Computed values

Task: estimate the SevenNet-l3i5 (machine-learned potential) result for antiperovskite Ni3InC.
Answer: lowest zone-center optical phonon frequency (negative if imaginary) -29.93 cm⁻¹

Task: estimate the DFT-r2SCAN result for FeSi2 (space group Fm-3m) (+3.6% biaxial strain in the (001) plane).
Answer: atomic volume 13.0 Å³ per atom
Experimentally, unstrained FeSi2 (P4/mmm) has a volume of 12.88 Å³/atom (diffraction).